Computed values

rSCAN predicts that BaYAs in I4/mmm (+2% equibiaxial strain in (110)) has a N(E) within ~0.2 eV of E_F of 0.922 states/eV per atom.
r²SCAN+rVV10 gives TaN in P6₃/mmc (at the lattice parameters of TcN) a N(E) within ~0.2 eV of E_F of 0.210 states/eV per atom and a mean magnitude of the group velocity on the Fermi surface of 5.570 10⁵ m/s.
PBE predicts that CoNi3GeSi3 in Pm has a N(E) within ~0.2 eV of E_F of 0.288 states/eV per atom.
optB88-vdW gives InSb in P4/nmm (remark: doubtful) a N(E) within ~0.2 eV of E_F of 0.268 states/eV per atom and a mean magnitude of the group velocity on the Fermi surface of 5.629 10⁵ m/s.
PBE+rVV10L gives Ag₄PdNiSn₂ in Pm a N(E) within ~0.2 eV of E_F of 0.407 states/eV per atom.
LDA predicts that Ag₃In₃SnSb in Pm (+1.2% equibiaxial strain in (010)) (remark: doubtful) has a N(E) within ~0.2 eV of E_F of 0.348 states/eV per atom.
PBE gives fcc Rh a N(E) within ~0.2 eV of E_F of 1.363 states/eV per atom, a mean magnitude of the group velocity on the Fermi surface of 5.887 10⁵ m/s, a G_VRH of 154.0 GPa, an E_VRH of 385.4 GPa, an elastic tensor component C11 of 412.9 GPa and an elastic tensor component C12 of 181.2 GPa. Experimentally, it has a shear modulus of 149.19 GPa (298 K, average of experimental values), a Young's modulus of 373 GPa (fcc), a C11 of 412.6 GPa (single crystal, 300 K) and a C12 of 194 GPa (fcc, 300 K).
LDA gives GeSiCSn in P3m1 (under uniaxial strain of -2.4% in the [112̄0] direction) a N(E) within ~0.2 eV of E_F of 0.092 states/eV per atom, a strain energy of 6.437 meV atom⁻¹ and a uniaxial stress σ (positive in tension) of -4.763 GPa.